Formula, Space group, System, expt., Theory, Remark, Result
Sr₂SnO₂S₂, No. 12, -, -, MACE-MPA-0 (machine-learned potential), -, volume 20.1 Å³/atom
Cu3Au-type TiIr₃, -, 4 GPa, TiIr3 (Pm-3m) at ambient pressure: volume = 14.36 Å³/atom (diffraction), DFT-PBEsol, -, volume 13.9 Å³/atom
SrCu2O2, I41/amd, -, -, DFT (r2SCAN), -, mean electron mass 0.53 m_e
CoAg2Cu, P4/mmm, -, -, BEEF-vdW, doubtful, mean Fermi velocity 3.308 10⁵ m/s; spin polarisation near the Fermi level -64.90 %
Cu₂AlBSe₄, No. 40, -, -, DFT (r2SCAN), -, mean electron mass 0.20 m_e
Mg₂AgO₆Br, No. 146, at the lattice parameters of Mg₂AgO₆I, -, DFT-PBEsol, -, reflectance at 589 nm 26.70 %; refractive index at 589 nm 2.772; extinction coefficient at 589 nm 0.947; refractive index at 193 nm 0.884; extinction coefficient at 193 nm 1.480
HfTiTl₄Al₆, No. 42, -, -, rMS-RPBEl, -, density of states within about 0.4 eV of the Fermi level 0.465 states/eV per atom
rutile VO₂, -, "uniaxial strain ∥ [110]: +2.4%, transverse dimensions constant", -, DFT (r2SCAN), -, mean distance to the nearest neighbour 1.918 Å; shortest distance from O to its first shell of neighbours 1.910 Å; longest distance from O to its first shell of neighbours 1.988 Å
HfPdFeGa, I-4m2, -, -, DFT-PBEsol, -, energy of formation -0.48 eV/atom
Ta₇Mo, No. 123, +2% biaxial strain parallel to (001), -, SevenNet-0 (machine-learned potential), -, "energy relative to the unstrained cell 5.741 meV/atom; mean in-plane stress, positive in tension 2.471 GPa"
V₉Cr₄, No. 166, -, -, DFT-PBEsol, -, density 6.686 g/cm³; mean distance to the nearest neighbour 2.399 Å; lattice constant a 4.773 Å; lattice constant c 25.16 Å; mean distance from the Cr site to its first shell of neighbours 2.798 Å
Ti₃Sb₄, No. 139, -, -, vdW-DF2, -, density of states within about 0.2 eV of the Fermi level 0.728 states/eV per atom
NaSr₃Pd, No. 107, -, -, DFT-PBEsol, -, elastic constant C33 18.19 GPa; elastic constant C44 7.01 GPa; Poisson's ratio (Hill average) 0.258; longitudinal speed of sound in a polycrystal 2.918 km/s; transverse speed of sound in a polycrystal 1.667 km/s; elastic Debye temperature 159.6 K
RbLiGeF₆, No. 149, -, -, optB86b-vdW, -, theoretical smallest direct gap 6.338 eV
CuBiW₂O₈, No. 1, 10 GPa, "CuBiW2O8 (P1) at ambient pressure: smallest direct gap = 1.91 eV (powder, UV-visible absorption)", TASK, -, theoretical smallest direct gap 0.786 eV
Lu₂Pt₅Si₂, No. 123, -, -, DFT-PBEsol, -, energy of formation -1.11 eV/atom